Computed values

compound & space group & system & expt. & theory & remark & result \\
\hline
W7Mo & C2/m & +2.4% biaxial strain in the (001) plane & - & GFN1-xTB (tight binding) & - & volume 17.7 Å^3/atom \\
WMoTe4 & - & sheet & - & DFT-PBE & - & average in-plane Young's modulus of the sheet 81.28 N/m \\
Al3P2As & #21 & - & - & DFT-PBEsol & - & hole effective mass (harmonic mean over directions) 0.304 m0; relative energy E_rel (reference: I-4m2 ordering) -0.402 meV atom⁻¹ \\
WS2 & P63/mmc & +0.75% uniaxial strain along [1-100] & WS2 (single-layer 2H, P63/mmc): hole mass 0.45 m_e (monolayer, doped, 85 K, ARPES) & GFN1-xTB (tight binding) & - & hole effective mass (harmonic mean over directions) 0.629 m0; ΔE vs. the undeformed cell 0.572 meV atom⁻¹; uniaxial stress σ (positive in tension) 1.419 GPa \\
Li4TeSeO8 & #38 & - & - & HSE06@PBE & - & calculated energy band gap 4.38 eV \\
TiZr2N3 & #139 & - & - & DFT-PBEsol & - & D(E) averaged from about 0.2 eV below to about 0.2 eV above E_F 0.379 states/eV per atom; free-carrier plasma energy averaged over all directions 7.200 eV; in-plane Drude plasma frequency 7.845 eV; intraband plasma energy for polarisation parallel to the c axis 5.697 eV; (ρλ)_avg over directions 7.470 10⁻¹⁶ Ω m²; (ρλ)_ab 6.522 10⁻¹⁶ Ω m² \\
Fe2As3O10 & #11 & - & - & DFT (r2SCAN) & - & net magnetic moment μ 0.00 μ_B/atom \\
MoZrSe4 & - & 2D slab, uniaxial ΔL/L_0 = +2% along the in-plane direction orthogonal to a shortest lattice vector & - & DFT-PBEsol & - & vacuum work function 5.68 eV \\
GaInPAs & #156 & uniaxial strain ε = -1% along [0001] & - & PET-MAD-S 1.6 (machine-learned potential) & - & ΔE vs. the undeformed cell 1.048 meV atom⁻¹; uniaxial stress σ (positive in tension) -1.354 GPa \\
wurtzite ZnSe & P63mc & -1% biaxial strain in the (0001) plane & unstrained ZnSe (wurtzite, P63mc): band gap 2.8 eV (300 K, direct) & GLLB-SC & - & calculated energy band gap 2.15 eV \\
Mo2Zr3N5 & #166 & -0.5% biaxial strain parallel to (0001) & - & DFT-PBEsol & - & volume 10.9 Å^3/atom \\
Sr2HfPbO6 & Fm-3m & - & - & DFT-PBE & without LO-TO splitting & highest Γ-point phonon frequency 785 cm-1 \\
AlB3N4 & P-6m2 & - & - & PBE+D3(BJ) & - & hole effective mass (harmonic mean over directions) 1.245 m0 \\
NbTa2VC4 & #25 & uniaxial strain ε = -2.25% along [100] & - & DFT (r2SCAN) & - & distance from C to its farthest first-shell neighbor 2.235 Å; mean transverse normal strain 0.549 % \\
Zr2SrCaO6 & #38 & - & - & rigid-ion Morse (force field) & without LO-TO splitting & highest Γ-point phonon frequency 909 cm-1 \\
MgCoO2 & Pmn21 & - & - & DFT-PBE & not the ground state & E_form -1.61 eV/atom \\